In the lab, MgO (Fm-3m) at ambient pressure shows a volume of 9.34 Å³/atom (296 K, diffraction). With PET-OMAD-S+D3(BJ) (machine-learned potential), we obtain for MgO (Fm-3m, No. 225) (at 5 gigapascals) a volume of 8.9 Å³/atom. Calculations on Al6O (R-3m) with r2SCAN meta-GGA yield a volume of 21.5 Å³/atom. Calculations on Co2InSb (P21, No. 4) (-0.75% [001] uniaxial strain) with GGA-PBEsol yield a volume of 15.1 Å³/atom. Calculations on TiSi (Cmmm) with MACE-MPA-0 (machine-learned potential) yield a volume of 14.4 Å³/atom. With SevenNet-0 (machine-learned potential), we obtain for WMo2N3 (C2/m, No. 12) (+1.2% [001] uniaxial strain) a volume of 10.3 Å³/atom. Experiment gives Al (Fm-3m) a volume of 16.41 Å³/atom (diffraction). With revPBE+D3(BJ), we obtain for hcp Al (P63/mmc) (started as hcp) a volume of 15.2 Å³/atom. With GGA-PBE, we obtain for In5PSb4 (R3m, No. 160) (-1.5% [0001] uniaxial strain) a volume of 34.1 Å³/atom. In experiments on AuSn (P63/mmc), the volume is 22.35 Å³/atom (diffraction). With GGA-PBE, we obtain for delta-AuSn a volume of 23.9 Å³/atom. In experiments on TiSe2 (P-3m1), the volume is 21.60 Å³/atom (diffraction). With PBE+D3(BJ), we obtain for 1T-TiSe2 a volume of 20.5 Å³/atom. With GGA-PBE, we obtain for YAu2 (I4/mmm, No. 139) a volume of 21.3 Å³/atom. With PET-OMat-S (machine-learned potential), we obtain for B2AsSb (R3m, No. 160) a volume of 16.2 Å³/atom. With GGA-PBEsol, we obtain for In3GaO6 (R3, No. 146) a volume of 11.9 Å³/atom. With GGA-PBEsol, we obtain for InAlAsSb (P3m1) (-0.75% biaxial strain in the (10-10) plane) a volume of 28.3 Å³/atom. With SevenNet-0 (machine-learned potential), we obtain for HfTi3O8 (P2/m, No. 10) a volume of 11.2 Å³/atom. Experimentally, MoGe2 (Pnma) has a volume of 15.65 Å³/atom (diffraction). Calculations on β-MoGe2 (I4/mmm, No. 139) with GGA-PBE yield a volume of 15.4 Å³/atom. In experiments on Nb3Pt (Pm-3n) at ambient pressure, the volume is 17.16 Å³/atom (diffraction). With LAK, we obtain for A15 Nb3Pt (Pm-3n) (at 4 GPa) a volume of 17.9 Å³/atom.